[DFT-r2SCAN] Ba₂₄HoSc₂₃O₆₀ (No. 6): E_form = -3.42 eV/atom
[DFT-r2SCAN] Y₂Ni₂Cu₁₅ (No. 12): E_form = -0.14 eV/atom
[DFT-HSE06] orthoferrite TbFeO₃: E_form = -2.76 eV/atom; vs experimental value: formation enthalpy -1384 kJ/mol (compiled experimental thermochemistry)
[DFT-r2SCAN] FePt₂Cu (No. 123): E_form = -0.31 eV/atom